Computed values

| Compound | Space group | experiment | Theory | Remark | Result |
|---|---|---|---|---|---|
| Ge8S2Se3Te3 | Pmm2 | - | SevenNet-0 (machine-learned potential) | - | lowest optical-branch frequency at the BZ center (negative for an imaginary mode) -142.3 cm⁻¹ |
| EuGe2-type CaSi2 | P-3m1 | CaSi2 (layered Zintl phase, R-3m): highest zone-centre phonon 415 cm⁻¹ (powder, Raman spectroscopy) | WC | without LO-TO splitting | highest Γ-point phonon frequency 433 cm⁻¹ |